Simulation summary

| Compound | Symmetry | Method | G [GPa] | Young's modulus E [GPa] | experiment |
|---|---|---|---|---|---|
| VCr<sub>2</sub>C<sub>2</sub>H | No. 164 | r²SCAN | 115 | 287 | - |
| MgTi<sub>36</sub>SnSi<sub>16</sub>N<sub>18</sub> | No. 187 | r²SCAN | 121 | 299 | - |
| Ni<sub>2</sub>RuRe<sub>3</sub>O<sub>11</sub>F | No. 38 | r²SCAN | 87 | 229 | - |
| FeO | No. 2 | r²SCAN+U+rVV10 | 64 | 170 | FeO (cubic, Fm-3m): shear modulus = 46.8 GPa (single crystal, isotropic average, zero-pressure intercept of linear fit below 4.7 GPa, GHz ultrasonic interferometry) |
| CH<sub>3</sub>NH<sub>3</sub>TlGe<sub>2</sub>Cl<sub>6</sub> | No. 1 | r²SCAN+rVV10 | 6 | 15 | - |
| BaAgScSe<sub>3</sub> | No. 63 | r²SCAN | 27 | 69 | - |
| CaPtSc<sub>6</sub>I<sub>12</sub> | No. 148 | r²SCAN+rVV10 | 16 | 40 | - |
| BN | R3m | r²SCAN+rVV10 | 406 | 906 | BN (phase not stated): Young's modulus = 85.91 GPa (ceramic, 296 K, hot-pressed, parallel orientation); BN (zincblende, F-43m): shear modulus = 399 GPa (single crystal, Brillouin scattering) |
| GdBiV<sub>5</sub>O<sub>14</sub>(PO<sub>4</sub>) | No. 1 | r²SCAN | 20 | 49 | - |
| LuO | No. 225 | r²SCAN | 70.6 | 184 | - |
| Mn<sub>3</sub>MoO<sub>6</sub> | No. 148 | r²SCAN+U | 50 | 134 | - |
| CoNi<sub>3</sub>H<sub>4</sub> | No. 221 | r²SCAN | 71 | 189 | - |
| CdTi2O5 | Cmcm | r²SCAN | 52 | 142 | - |
| W<sub>3</sub>GaSi<sub>5</sub> | No. 5 | r²SCAN | 167 | 402 | - |
| NaCoAl<sub>4</sub> | No. 51 | r²SCAN | 40 | 101 | - |
| BeCrO<sub>4</sub> | No. 82 | r²SCAN+rVV10 | 19 | 40 | - |
| Al<sub>2</sub>O<sub>3</sub> | No. 6 | r²SCAN | 93 | 235 | Al2O3 (phase not stated): shear modulus = 154 GPa (296 K, fiber, 20 um diameter), Young's modulus = 370 GPa (ceramic, 96% purity) |
| VPt | No. 123 | r²SCAN | 137 | 341 | - |
| Rb<sub>2</sub>HgSe | No. 225 | r²SCAN+rVV10 | 11 | 28 | - |
| PdCrO<sub>2</sub> | No. 166 | r²SCAN | 72 | 192 | - |
| BaWO<sub>4</sub>-II | - | r²SCAN | 33 | 84 | - |
| NdTa<sub>26</sub>C<sub>27</sub> | No. 225 | r²SCAN | 218 | 535 | - |
| DyTaO4 | P2/c | r²SCAN | 79 | 204 | DyTaO4 (phase not stated): Young's modulus = 135.45 GPa |
| Co3V2O8 | R-3m | r²SCAN+U | 59 | 155 | - |
| Sc<sub>4</sub>SnO | No. 15 | r²SCAN | 42 | 108 | - |
| K<sub>2</sub>Zn<sub>2</sub>PdO<sub>4</sub> | No. 84 | r²SCAN | 24 | 63 | - |
| CuO | P-1 | r²SCAN+U+rVV10 | 47 | 126 | CuO (C2/c): shear modulus = 47 GPa (polycrystal, measured elastic data extrapolated to full density), Young's modulus = 125 GPa (polycrystal, measured elastic data extrapolated to full density) |
| CsTiTa<sub>2</sub>S<sub>6</sub> | No. 189 | r²SCAN | 18 | 47 | - |
| YCoAl2 | Cmcm | r²SCAN | 52 | 132 | - |
| Si<sub>39</sub>C<sub>41</sub> | No. 1 | r²SCAN | 204 | 472 | - |
| Y<sub>2</sub>Ru<sub>2</sub>Sn | No. 71 | r²SCAN | 41 | 109 | - |
| YBi2ScO8 | C2/c | r²SCAN+rVV10 | 67 | 173 | - |